DFT results

BLYP run on BaV2O6·H2O [P212121, orthorhombic] (remark: it relaxed far from the starting structure) finished: formation energy from the elements = -2.36 eV/atom
LAK run on B2 ScRh [Pm-3m, cubic] finished: formation energy from the elements = -1.06 eV/atom [experiment: formation enthalpy = -189 kJ/mol]
SCAN run on B2 LaAg finished: formation energy from the elements = -0.31 eV/atom
LDA run on C15 YIr2 [Fd-3m] finished: formation energy from the elements = -0.81 eV/atom [experiment: formation enthalpy = -178.2 kJ/mol, or -0.6156 eV/atom (powder, direct synthesis calorimetry at 1473 K)]
r2SCANh run on orthorhombic PdS2 finished: formation energy from the elements = -0.39 eV/atom [experiment: formation enthalpy = -19.4 kcal/mol (298 K)]
r2SCAN-L run on orthorhombic SiSe2 [Ibam, orthorhombic] finished: formation energy from the elements = -0.46 eV/atom [experiment: formation enthalpy = -180 kJ/mol (298 K, thermochemical tables)]
r2SCAN, corrected for spin-orbit coupling run on Sr2Bi2O5 [Pnma, orthorhombic] finished: formation energy from the elements = -2.05 eV/atom
vdW-DF-cx run on Mn2ZnAs2 [P-3m1, trigonal] finished: formation energy from the elements = 0.06 eV/atom